Calculated properties

Task: estimate the HISS result for Sc2PdPtZn [Cm].
Answer: volume 18.1 Å^3/atom

Task: estimate the WC result for Nb2CSi [Pmm2].
Answer: volume 14.3 Å^3/atom

Q: What does r²SCAN give for Ba2Zn2BiSbF2 [P4mm]?
A: The volume is 24.6 Å^3/atom.

Q: What does r²SCAN give for AgAl3 [Pmmm]?
A: The volume is 16.3 Å^3/atom.

Task: estimate the PBEsol result for KLiPRb [P63mc].
Answer: volume 31.6 Å^3/atom

Q: What does r2SCAN+D3(BJ) give for GeHgMg2 [Fm-3m]?
A: The volume is 19.6 Å^3/atom.

Task: estimate the HSE06 result for Ag2Al3Cu3 [R32].
Answer: volume 14.7 Å^3/atom

Task: estimate the HSE03+SOC result for TaB3 [C2/m].
Answer: volume 9.8 Å^3/atom

Q: What does PET-OMat-S (machine-learned potential) give for AsGaInSb [R3m]?
A: The volume is 30.2 Å^3/atom.

Task: estimate the HSE06 result for CaCuLaPd [Amm2].
Answer: volume 25.2 Å^3/atom

Task: estimate the optB88-vdW result for Al4As3B2N3 [P3m1].
Answer: volume 14.4 Å^3/atom

Task: estimate the r2SCAN+D4 result for FInO [P21/c] (remark: doubtful).
Answer: volume 12.5 Å^3/atom
Experiment gives FInO (Fddd) a volume of 12.48 Å³/atom (diffraction).

Q: What does HSE06 give for Ta6C5 [C2/m] (+1% biaxial strain in the (001) plane)?
A: The volume is 12.0 Å^3/atom.

Task: estimate the r2SCAN+D3(BJ) result for Zr6Se3S [Amm2].
Answer: volume 20.9 Å^3/atom

Task: estimate the PET-OMAD-S (machine-learned potential) result for Rh2Ru [Immm].
Answer: volume 13.4 Å^3/atom

Q: What does PET-MAD-S 1.6 (machine-learned potential) give for AlGa2InSb4 [R3m]?
A: The volume is 30.6 Å^3/atom.

Q: What does PBEsol give for AsCaGeRu2 [I4mm]?
A: The volume is 17.6 Å^3/atom.

Task: estimate the HISS result for AgInZr2 [P4/mmm].
Answer: volume 20.9 Å^3/atom

Task: estimate the SevenNet-l3i5 (machine-learned potential) result for Cu3S4Sb [P-43m].
Answer: volume 19.9 Å^3/atom
Experimentally, Cu3S4Sb (I-42m) has a volume of 19.55 Å³/atom (diffraction).

Q: What does CHGNet 0.3.0 (machine-learned potential) give for tetragonal C2Y (-2% [110] uniaxial strain)?
A: The volume is 13.9 Å^3/atom.
When unstrained C2Y (I4/mmm) is measured, the volume is 13.95 Å³/atom (diffraction).

Task: estimate the PET-OMat-S+D3(BJ) (machine-learned potential) result for Ca2N3Nb [C2/c].
Answer: volume 15.3 Å^3/atom

Q: What does LDA give for Al2As3In2P [R3m]?
A: The volume is 24.5 Å^3/atom.

Task: estimate the r²SCAN result for CuAlGaO4 [Imma] (remark: doubtful: the cells may differ in a second way, such as a distortion that only some of them made, so their differences needn't come from the stated change).
Answer: volume 9.8 Å^3/atom

Q: What does HSE06 give for chalcopyrite AgAlS2 [I-42d] (-1.2% biaxial strain parallel to (001))?
A: The volume is 21.2 Å^3/atom.
When unstrained AgAlS2 (I-42d) is measured, the volume is 20.80 Å³/atom (diffraction).

Task: estimate the PBEsol+D3(BJ) result for F6GeLiRb [P312].
Answer: volume 15.2 Å^3/atom

Task: estimate the SOGGA result for KPH2 [Imm2].
Answer: volume 19.4 Å^3/atom

Q: What does r²SCAN give for Br2Cl2Cu2Hg [C2]?
A: The volume is 25.9 Å^3/atom.

Q: What does r2SCAN+SOC give for YPd [Cmcm]?
A: The volume is 22.3 Å^3/atom.

Q: What does PBEsol give for BeCd2O3 [Imm2]?
A: The volume is 12.2 Å^3/atom.

Task: estimate the GFN1-xTB (tight binding) result for AlAsB3P3 [Amm2] (under 3 GPa).
Answer: volume 14.3 Å^3/atom

Q: What does PBEsol give for ordered Sn0.75Si0.25O2 [Cmmm]?
A: The volume is 11.0 Å^3/atom.

Task: estimate the HSE06 result for FeNb2 [P-3m1] (remark: doubtful: a missing or small moment may come from starting with too little spin, or none).
Answer: volume 15.2 Å^3/atom